Experimentally, Y2NiMnO6 (P21/c) has an ordered moment of 3.12 μB (for Mn, 10 K, neutron powder diffraction) and a saturation moment per atom of 0.485 μB (polycrystal, magnetisation at 5 K and 5 T). With r2SCAN, we obtain for Y2NiMnO6 (P21/c) a max. atomic moment of 2.60 Bohr magnetons and a magnetic polarization J of 0.54 T. With PBE, we obtain for BaAu$_{2}$In intermetallic (Cmcm, #63) a formation energy of -0.55 eV/atom. With r²SCAN+rVV10, we obtain for Sr$_{2}$AgO$_{2}$Br (R-3m, #166) a formation energy of -2.20 eV/atom. With PBE, we obtain for Sm$_{2}$Rh$_{4}$InPb intermetallic (P4/mmm, #123) an average volume per atom of 19.4 Å3/atom. Calculations on Y$_{5}$Ni$_{2}$Sb (yttrium nickel antimonide) (I4/mcm, #140) with r2SCAN yield a ρ$_{calc}$ of 5.81 g/cm^3, a cohesive energy of 4.61 eV/atom and a D(E$_{F}$) of 0.81 per eV per atom. Calculations on H$_{2}$SiB$_{2}$O$_{4}$ (I-42d, #122) with PBE yield an average volume per atom of 28.6 Å3/atom. Calculations on SmZn$_{3}$As$_{4}$ (samarium zinc arsenide) (R3m, #160) with r2SCAN yield an average volume per atom of 23.0 Å3/atom. With PBE, we obtain for LiCuAl$_{2}$ intermetallic (Cmcm, #63) a ρ$_{calc}$ of 3.24 g/cm^3, a cohesive energy of 3.20 eV/atom and a D(E$_{F}$) of 0.27 per eV per atom. With r2SCAN, we obtain for Cs$_{2}$KAl$_{3}$F$_{12}$ (cesium potassium aluminum fluoride) (R-3m, #166) a formation energy of -3.67 eV/atom. With r²SCAN+U, we obtain for NeCoF$_{3}$ (I4/mcm, #140) a max. atomic moment of 3.09 Bohr magnetons, a magnetic polarization J of 0.00 T and an energy by which FM order is favored over the best competing order of -199 meV per magnetic atom. With PBE, we obtain for NaMnFeH$_{7}$ (sodium manganese iron hydride) (Imm2, #44) a theoretical bandgap of 0.84 eV. With r2SCAN, we obtain for AgCo$_{2}$CrS$_{4}$ (silver cobalt chromium sulfide) (C2/m, #12) a max. atomic moment of 2.73 Bohr magnetons, a magnetic polarization J of 0.00 T and an energy by which FM order is favored over the best competing order of -97 meV per magnetic atom.